First-principles data

PBE gives orthorhombic LiBe2BS4 (#31) a formation energy of -0.9 eV per atom.
HSEsol predicts that monoclinic SrCuScS3 (#11) has a formation energy of -1.8 eV per atom.
HSE06 predicts that rhombohedral K3Ac2Ta3O12 (#146) has a formation energy of -2.9 eV per atom.
PBE predicts that rhombohedral BaPtH6 (#166) has a formation energy of -0.4 eV per atom.
r2SCAN+rVV10 gives rhombohedral LiAlC (#166) a formation energy of -0.2 eV per atom.
r2SCAN predicts that rhombohedral CdPdO3 (#148) has a formation energy of -0.8 eV per atom.
r2SCAN+rVV10 gives YAg2BiSe4 (P3m1) a formation energy of -0.8 eV per atom.
r2SCAN gives NbAuAl (P-6m2) a formation energy of -0.3 eV per atom.
r2SCAN gives RbAgHfF6 (Cmcm) a formation energy of -3.2 eV per atom.
PBE gives gamma′-Pt3Al a formation energy of -0.7 eV per atom. When Pt3Al (P4/mbm) is measured, the formation enthalpy is -280 kJ/mol (quoted from the de Boer 1988 and Pretorius 1991 compilations).
PBE predicts that orthorhombic LiCu2PS4 (#31) has a formation energy of -0.5 eV per atom.
r2SCAN predicts that rhombohedral Y4AsP2 (#166) has a formation energy of -1.6 eV per atom.